Computed values

HSE06+D3 run on LaPSe₄ in P2₁/m finished: computed bandgap = 1.86 eV
HSE run on RbCu₂NbSe₂S₂ in Ama2 finished: computed bandgap = 2.57 eV
r2SCAN+rVV10 run on NaMg2AlTe4 in Pc finished: computed bandgap = 2.54 eV
HSE run on Y15CdIn15SiO48 in P1 finished: computed bandgap = 4.19 eV
HSE run on Sr₃CaTa₂O₉ in P2₁/c finished: computed bandgap = 5.38 eV
HSE run on PbZnF₆ in R3̄ finished: computed bandgap = 4.13 eV
GW (G₀W₀@r2SCAN) run on Ca₅(PO₄)₃Br in P6₃/m, start: r²SCAN finished: computed bandgap = 7.70 eV
r2SCAN+rVV10 run on Zn₂PCl in I4̄2d finished: computed bandgap = 2.38 eV
r²SCAN run on Tm6Ni16Zn7 in Fm-3m (remark: 4f levels left out) finished: computed bandgap = 0.00 eV
HSEsol run on K₂PbI₄ in Pbam finished: computed bandgap = 3.44 eV
r2SCAN+rVV10 run on CsW₄Ni₂₀Cu₄Te₄ in P4/mmm finished: computed bandgap = 0.00 eV
HSE run on TlNbO4 in P2/c finished: computed bandgap = 3.56 eV
G0W0 with spin-orbit coupling run on CaAg4PbBi2Cr16O56 in I4 finished: computed bandgap = 1.65 eV
r2SCAN+rVV10 run on Bi₅Se₈ in R3̄m finished: computed bandgap = 0.00 eV
HSE run on GdHg₈P₁₅ in P3m1 finished: computed bandgap = 0.00 eV
r2SCAN+rVV10 run on Hf₄Te₉ in P3̄m1 finished: computed bandgap = 0.00 eV
HSE run on Mg31Pd2Zr15O64 in P1 finished: computed bandgap = 2.62 eV
HSE run on LiAl2SiB3O10 in P-1 finished: computed bandgap = 8.19 eV
HSE run on LiSn₂O₃(OH)₃ in Cm finished: computed bandgap = 4.75 eV
r²SCAN run on Ni5B2 in C2/c finished: computed bandgap = 0.00 eV
HSE run on LuBiSc2(BO3)4 in P1 finished: computed bandgap = 5.40 eV
r2SCAN+rVV10 run on Cs4Ni2Te5S in P1 finished: computed bandgap = 0.72 eV
HSE run on Tl₂Zn₃F₈ in C2/m finished: computed bandgap = 5.17 eV
HSE run on CuZr₂N₃ in R3̄m finished: computed bandgap = 2.36 eV
HSE run on SbB₃S₆ in R3 finished: computed bandgap = 1.75 eV
GW (G₀W₀@r2SCAN) run on LiBC in P63/mmc, start: r²SCAN finished: computed bandgap = 1.71 eV
r²SCAN run on Zr4InN in P2/m finished: computed bandgap = 0.00 eV
r²SCAN run on Cu2SiSe3 in Cc finished: computed bandgap = 0.68 eV
HSE run on MoRe₂As₇ in Fmm2 finished: computed bandgap = 1.34 eV
HSE run on MnGa₁₄SnAs₁₆ in I4̄2m finished: computed bandgap = 1.11 eV
r²SCAN run on Ba₂BiAlO₆ in R3̄m finished: computed bandgap = 1.49 eV
HSE run on chalcopyrite CuInS2 in I-42d finished: computed bandgap = 1.29 eV; vs measured: band gap 1.55 eV (chalcopyrite, single crystal, optical absorption)